First-principles data

Within r2SCAN, an O atom (bonded to 2 Ga and 2 Zn; 3.43 Å from the defect) at interstitial H (charge -1; as H on metal; nearest metals Ga at 1.6 Å, Zn at 1.7 Å, Ga at 2.5 Å, Ga at 3.0 Å and In at 3.0 Å) in amorphous 2:3:1 indium-gallium-zinc oxide (remark: not checked against measurements; a learned potential made the glass; usually not the lowest form at this charge; includes a lasting rearrangement of the glass; without the cell's charged background, about 0.2 eV higher per unit of positive charge; with the core hole its sign may differ) is found to have an O 1s XPS binding energy shift (initial-state approximation) referenced to the mean of all O sites in the defect-free film of 0.24 eV and an O 1s binding energy shift in the initial-state approximation, relative to the same atom without the defect of 0.15 eV. An O atom (bonded to 4 In; 3.31 Å from the defect) at interstitial H (charge +1; as a hydroxyl; nearest metals In at 2.5 Å, In at 2.5 Å, In at 2.6 Å, In at 2.7 Å and In at 2.8 Å) in non-crystalline In₂O₃ was studied in HSE06 on r2SCAN geometries (remark: such values missed their lab check; a learned potential made the glass), where its C_Q (e²qQ/h) of ¹⁷O equals -1.77 MHz. A tin–hydrogen defect pair (Sn_Si–Hᵢ) in low quartz (SiO₂) (q = 0, S = 1/2, approximately C1 symmetry) was studied in DD-PBE0 on HSE06 geometries, where its net unpaired spin on all hydrogen atoms combined equals 0.00 electrons, its net unpaired spin on all oxygen atoms combined equals 0.48 electrons, its net unpaired spin on all silicon atoms combined equals 0.01 electrons and its net unpaired spin on all tin atoms combined equals 0.51 electrons. Within r2SCAN-D4//ωB97X-D3(BJ), the gas-phase dissociation n-C5H12 → CH3CH2CH2CH2CH2 + H (parent molecule: pentane) (remark: not checked against measurements) is found to have a bond dissociation energy at 0 K of 4.07 eV. Experimentally, La2Au (Pnma) has a = 7.506 Å (single crystal, 295 K, single-crystal X-ray diffraction, on the paper's own axes). La2Au [Pnma] (axes b < a < c) was studied in r2SCAN, where its unit-cell parameter a equals 7.477 Å, its unit-cell edge length b equals 5.178 Å and its unit cell dimension c equals 9.493 Å. Within PBEsol (partly with r2SCAN force constants) + T-matrix and Boltzmann transport, an antimony substitutional on beryllium in alpha-BeO (+1 charge state, excluding phonon scattering by free carriers, isotropic average) (remark: the same calculation in r2SCAN missed its lab check on dopants that give free carriers; the defect's scattering is probably a little low) is found to have a defect concentration at which κ_latt(300 K) is 10% below its defect-free value of 3.4e+18 cm⁻³ and a defect concentration at which κ_latt(300 K) is 50% below its defect-free value of 4.1e+19 cm⁻³. Within r2SCAN+rVV10, polar orthorhombic ZrO₂ (space group 29) with cation-site Mg at 9.38% and compensating O vacancies on 4.69% of the O sublattice (zero external stress, random alloy modelled by one Zr₂₉Mg₃O₆₁ SQS) (remark: a more distorted form of the stress-free polar phase is lower) is found to have a mean static dielectric constant at fixed strain of 28.1, a clamped static relative permittivity along a (long axis) of 21.3, a κ along b (static, fixed strain) of 25.8 and a clamped static relative permittivity along the polar axis c of 37.1. F on C's site in C [Fd-3m] (charge -2, spin 1/2, about Cs symmetry, nucleus: C with 4 C at 1.52 to 1.55 Å, 2.31 Å from the atom with the most spin) was studied in r2SCAN on HSE06 geometries (remark: in a test radical the isotropic part was over 25% off the all-electron value), where its A_iso(¹³C) equals 50.9 MHz and its ¹³C anisotropic hyperfine parameter b (A∥ = a + 2b) equals 4.46 MHz.